DFT results

Calculations on Co₅O₈ in C2/m with r2SCAN+U yield a highest magnetic moment on any atom of 2.62 μB.
Calculations on BaCrMn3As3 in Cmme with r²SCAN yield a highest magnetic moment on any atom of 3.93 μB, a magnetization of 0.00 T and an E(lowest non-FM order) − E(FM) of -395 meV per magnetic atom.
With r²SCAN, we obtain for RbAgCuF₆ in C2/c a highest magnetic moment on any atom of 1.13 μB and a magnetization of 0.00 T.
Experiment gives TlFeS2 (C2/m) an ordered moment of 1.85 μB (powder, for Fe, neutron diffraction). With r2SCAN+rVV10, we obtain for TlFeS₂ in C2/m a highest magnetic moment on any atom of 3.14 μB, a magnetization of 0.00 T and an E(lowest non-FM order) − E(FM) of -554 meV per magnetic atom.
When TlMnCl3 (phase not stated) is measured, the ordered moment is 4.7 μB (for Mn, 4.2 K, neutron diffraction). Calculations on cubic TlMnCl₃ with r²SCAN yield a highest magnetic moment on any atom of 4.37 μB, a magnetization of 0.00 T and an E(lowest non-FM order) − E(FM) of -74 meV per magnetic atom.
Calculations on Na₂CoF₆ in P4₂/mnm with r2SCAN+U yield a highest magnetic moment on any atom of 0.89 μB, a magnetization of 0.00 T and an E(lowest non-FM order) − E(FM) of -1 meV per magnetic atom.
Calculations on MgVNi₂Sb₂ in I-42d with GGA-PBE yield a highest magnetic moment on any atom of 1.36 μB, a magnetization of 0.00 T, a magnitude of the spin polarisation P at the Fermi energy of 0.0 % and an E(lowest non-FM order) − E(FM) of -2 meV per magnetic atom.
Calculations on Mn(HPO₃)(HPO₄) in P1 with r2SCAN+U yield a highest magnetic moment on any atom of 2.56 μB, a magnetization of 0.00 T and an E(lowest non-FM order) − E(FM) of -2 meV per magnetic atom.